Simulation summary

Crystal, Symmetry, Theory, Result, lab value
orthorhombic GaAl5P3Sb3, Pmm2, PET-OMAD-S (machine-learned potential), shear modulus (VRH average) 32.14 GPa; Young's modulus (Voigt–Reuss–Hill average) 82.52 GPa; ν_VRH 0.284; Vickers hardness (empirical model) 4.853 GPa; polycrystalline longitudinal sound velocity 5.306 km/s; shear sound speed (polycrystalline) 2.915 km/s, -
tetragonal CoPt4Ni, P4/mmm, MACE-MPA-0 (machine-learned potential), shear modulus (VRH average) 86.62 GPa; Young's modulus (Voigt–Reuss–Hill average) 232.4 GPa; C11 398.9 GPa; C12 150.1 GPa; C13 199.0 GPa; C33 308.8 GPa, -
Cs2PuBrCl5, Cm, PET-OMat-S (machine-learned potential), shear modulus (VRH average) 3.52 GPa; Young's modulus (Voigt–Reuss–Hill average) 9.34 GPa; highest zone-center phonon frequency of the computed cell 272.7 cm⁻¹; ΔE_mix vs. P-3m1 Cs2PuCl6 and P-3m1 Cs2PuBr6 1.578 meV per atom; ν_VRH 0.326; polycrystalline longitudinal sound velocity 1.871 km/s, -
rhombohedral BaMgAg2, R-3m, MACE-MPA-0 (machine-learned potential), shear modulus (VRH average) 14.71 GPa; Young's modulus (Voigt–Reuss–Hill average) 36.91 GPa; C11 57.64 GPa; C12 21.90 GPa; C13 9.76 GPa; C33 36.85 GPa, -
cubic Cs2SrRuO6, Fm-3m, GGA-PBEsol, shear modulus (VRH average) 38.89 GPa; Young's modulus (Voigt–Reuss–Hill average) 99.70 GPa; C11 147.7 GPa; C12 40.32 GPa; C44 31.27 GPa, -
tetragonal AlLaSn, I4/mmm, SevenNet-0 (machine-learned potential), shear modulus (VRH average) 21.87 GPa; Young's modulus (Voigt–Reuss–Hill average) 58.95 GPa; C11 91.05 GPa; C12 61.49 GPa; C13 43.72 GPa; C33 100.5 GPa, -
cubic iron monosilicide, Pm-3m, GGA-PBEsol, shear modulus (VRH average) 126.2 GPa; Young's modulus (Voigt–Reuss–Hill average) 326.0 GPa; C11 483.3 GPa; C12 150.0 GPa; C44 104.6 GPa; ν_VRH 0.292, "FeSi (P213): shear modulus = 116.5 GPa (ultrasonic interferometry with synchrotron X-rays), Young's modulus = 310 GPa"
monoclinic Mg2La2Ag3AuIn2, C2, SevenNet-0 (machine-learned potential), shear modulus (VRH average) 13.22 GPa; Young's modulus (Voigt–Reuss–Hill average) 36.82 GPa; ν_VRH 0.393; polycrystalline longitudinal sound velocity 3.182 km/s; shear sound speed (polycrystalline) 1.337 km/s; elastic-constant Debye temperature TD 155.7 K, -